Computed values

1. Rb5CuSe3 [P-62m], ε_biax = +1% in the (11-20) plane: DFT-PBEsol mean electron mass 0.22 electron masses
2. SbReVO6 [P21]: PBE+U lattice constant a 5.565 Å, lattice constant b 5.137 Å, lattice constant c 8.573 Å, β of the conventional cell 90.80 °
3. Sr4Co9In13 [P-6m2]: DFT-PBE energy of formation 0.01 eV per atom
4. paraelectric lithium metaniobate [R-3c], +3% strain applied along the [1-100] axis: PET-MAD-S 1.6 (machine-learned potential) energy relative to the unstrained cell 6.236 meV/atom, uniaxial stress, positive in tension 6.283 GPa
5. Mg (elemental magnesium) [Fm-3m]: DFT-PBE density of states within about 0.2 eV of the Fermi level 0.478 states/eV per atom, shear modulus (Hill average) 15.01 GPa, Young's modulus (Hill average) 39.51 GPa, elastic constant C11 45.82 GPa, elastic constant C12 30.82 GPa, elastic constant C44 23.81 GPa [expt.: Mg (hcp, P63/mmc): shear modulus 16.5 GPa, Young's modulus 45 GPa (298 K)]
6. PtSiCSn [P3m1]: rev-vdW-DF2 density 9.035 g/cm³, mean distance to the nearest neighbour 2.139 Å, lattice constant a 3.267 Å, lattice constant c 14.08 Å, mean distance from the Pt site to its first shell of neighbours 2.430 Å
7. AgIO3 (silver(I) iodate) [P63]: DFT-PBE energy of formation -0.07 eV per atom [expt.: AgIO3 (Pca21): formation enthalpy -41.7 kcal/mol (298 K)]
8. Pb5CdS4Se2 [C2/m]: SevenNet-l3i5 (machine-learned potential) shear modulus (Hill average) 20.69 GPa, Young's modulus (Hill average) 53.89 GPa, Poisson's ratio (Hill average) 0.302, longitudinal speed of sound in a polycrystal 3.154 km/s, transverse speed of sound in a polycrystal 1.679 km/s, elastic Debye temperature 186.1 K
9. TiN (titanium(III) nitride), at 3 GPa: PET-OMat-S (machine-learned potential) volume 9.5 Å³ per atom [expt.: TiN (Fm-3m) at ambient pressure: volume 9.49 Å³/atom (diffraction)]
10. SrScCrO4 [Pnma]: PBE+U volume 16.8 Å³ per atom
11. LuGa2AlS6 [R3]: DFT-PBE hole mass (harmonic mean over directions) 1.192 m_e
12. In2AsAlN4 [I-42m]: DFT-PBE energy of formation 0.04 eV per atom
13. ordered Cd0.5Zn0.5Te [P-4m2], ε_biax = -2% in the (001) plane: DFT-PBE strain normal to the (001) plane 2.305 %
14. Mg2ZrHfO6 [P4/mmm]: SevenNet-l3i5 (machine-learned potential) shear modulus (Hill average) 65.74 GPa, Young's modulus (Hill average) 173.6 GPa, elastic constant C11 244.7 GPa, elastic constant C12 163.7 GPa, elastic constant C13 74.77 GPa, elastic constant C33 332.2 GPa
15. Mn2Sb [P4/nmm], no spin: LAK (remark: doubtful: it includes the strain energy of another functional's geometry) energy relative to the ferromagnetic start 1124 meV per Mn atom
16. SnSSe, ultrathin sheet: PBE0@PBE (remark: doubtful) electron affinity 5.22 eV